Simulation summary

Calculations on NbW3Mo2 (Amm2, No. 38) with r²SCAN yield a lattice parameter a of 3.183 Å, a lattice parameter b of 4.516 Å, a lattice parameter c of 13.49 Å, a theoretical density of 14.33 g/cm3, a mean nearest-neighbour distance of 2.736 Å and a d_min(Mo–first shell) of 2.718 Å. Calculations on CrMnO4 (Cmmm, No. 65) (under uniaxial strain of -2.25% in the [100] direction) with PBEsol yield a lattice parameter a of 6.068 Å, a lattice parameter b of 6.205 Å, a lattice parameter c of 2.878 Å, a theoretical density of 5.238 g/cm3, a mean nearest-neighbour distance of 1.861 Å and a d_min(O–first shell) of 1.846 Å. Calculations on BeO (F-43m) with PBE yield a lattice parameter a of 3.820 Å, a theoretical density of 2.981 g/cm3 and a mean nearest-neighbour distance of 1.654 Å. In the lab, BeO (P63mc) shows a density of 3 g/cm³ (fiber). Calculations on TiNbS2Se2 (P-6m2) (at 1.5 GPa) with PBE+D3(BJ) yield a lattice parameter a of 3.348 Å, a lattice parameter c of 11.91 Å, a theoretical density of 5.214 g/cm3, a mean nearest-neighbour distance of 2.501 Å and an average Ti-site bond length (6 nearest neighbors) of 2.530 Å. With r²SCAN, we obtain for SrZnO2 (Pnma, No. 62) a lattice parameter a of 5.819 Å, a lattice parameter b of 3.336 Å, a lattice parameter c of 11.33 Å, a theoretical density of 5.586 g/cm3 and a mean nearest-neighbour distance of 2.110 Å. Measurements on it find a = 5.84, b = 3.35, c = 11.37 Å (diffraction, on the paper's own axes). Calculations on Li8HfO6 (R-3, No. 148) (under biaxial strain of +1% in the (0001) plane) with PBE yield a lattice parameter a of 5.547 Å, a lattice parameter c of 15.39 Å, a theoretical density of 4.008 g/cm3, a mean nearest-neighbour distance of 1.956 Å, a d_min(O–first shell) of 1.911 Å and a maximum distance from O to its first-shell neighbors of 2.143 Å. Calculations on AlGaMgO4 (R3m, No. 160) (3 GPa) with PBEsol yield a lattice parameter a of 3.131 Å, a lattice parameter c of 25.16 Å, a theoretical density of 4.315 g/cm3, a mean nearest-neighbour distance of 1.918 Å, a d_min(Al–first shell) of 2.017 Å and a maximum distance from Al to its first-shell neighbors of 2.024 Å. With PBE, we obtain for arsenopyrite FeAsS (under biaxial strain of -1.5% in the (100) plane) (remark: doubtful) a lattice parameter a of 5.750 Å, a lattice parameter b of 5.582 Å, a lattice parameter c of 5.671 Å, a theoretical density of 6.392 g/cm3, a mean nearest-neighbour distance of 2.235 Å and a d_min(S–first shell) of 2.177 Å. In the lab, FeAsS (P21/c) shows a = 5.761, b = 5.684, c = 5.767 Å (single crystal, 298 K, single-crystal X-ray diffraction, on the paper's own axes). In the lab, unstrained FeAsS (arsenopyrite, P21/c) shows a density of 6.162 g/cm³ (X-ray density). Calculations on alpha-GaPO4 (P3_121, No. 152) (under uniaxial strain of -1% in the [11-20] direction) with PBE yield a lattice parameter a of 5.006 Å, a lattice parameter c of 11.28 Å, a theoretical density of 3.373 g/cm3, a mean nearest-neighbour distance of 1.596 Å, a d_min(O–first shell) of 1.546 Å and a maximum distance from O to its first-shell neighbors of 1.547 Å. When unstrained GaPO4 (low-quartz, P3121) is measured, a = 4.899, c = 11.034 Å. When unstrained GaPO4 (trigonal, P3121) is measured, the density is 3.567 g/cm³. With PBEsol, we obtain for BaSrTi2O6 (P4mm, No. 99) a lattice parameter a of 3.929 Å, a lattice parameter c of 7.945 Å, a theoretical density of 5.642 g/cm3, a mean nearest-neighbour distance of 2.078 Å, a d_min(O–first shell) of 1.836 Å and a maximum distance from O to its first-shell neighbors of 2.049 Å. Calculations on TiSiC2 (P3m1, No. 156) (under biaxial strain of +1.6% in the (11-20) plane) with PBEsol yield a lattice parameter a of 3.276 Å, a lattice parameter c of 5.134 Å, a theoretical density of 3.528 g/cm3, a mean nearest-neighbour distance of 1.925 Å, a d_min(C–first shell) of 1.894 Å and a maximum distance from C to its first-shell neighbors of 2.125 Å. With PBE, we obtain for L10 MnGa (P4/mmm) (at 3 GPa) a lattice parameter a of 2.703 Å, a lattice parameter c of 3.616 Å, a theoretical density of 7.837 g/cm3, a mean nearest-neighbour distance of 2.631 Å, a d_min(Ga–first shell) of 2.631 Å and a maximum distance from Ga to its first-shell neighbors of 2.703 Å. Calculations on Ga3B3N5As (P3m1) (+0.75% biaxial strain in the (0001) plane) with r2SCAN+rVV10 yield a lattice parameter a of 2.828 Å, a lattice parameter c of 17.71 Å, a theoretical density of 5.234 g/cm3, a mean nearest-neighbour distance of 1.721 Å, a d_min(N–first shell) of 1.505 Å and a maximum distance from N to its first-shell neighbors of 1.720 Å. Calculations on MnCoNi2 (Pmmm) (-0.5% uniaxial strain along [001]) with PBEsol yield a lattice parameter a of 2.461 Å, a lattice parameter b of 3.514 Å, a lattice parameter c of 4.916 Å, a theoretical density of 9.033 g/cm3, a mean nearest-neighbour distance of 2.433 Å and a d_min(Co–first shell) of 2.458 Å. With PBE, we obtain for Si8GeCSn6 (Cm, No. 8) a lattice parameter a of 14.24 Å, a lattice parameter b of 8.237 Å, a lattice parameter c of 8.037 Å, a theoretical density of 4.351 g/cm3, a mean nearest-neighbour distance of 2.366 Å and a cell angle beta (conventional cell) of 124.2 °. With PBEsol, we obtain for Ru3AuAlB7 (Pm, No. 6) (under biaxial strain of -2% in the (001) plane) a lattice parameter a of 3.948 Å, a lattice parameter b of 2.856 Å, a lattice parameter c of 10.70 Å, a theoretical density of 8.304 g/cm3, a mean nearest-neighbour distance of 1.976 Å and a d_min(B–first shell) of 1.799 Å.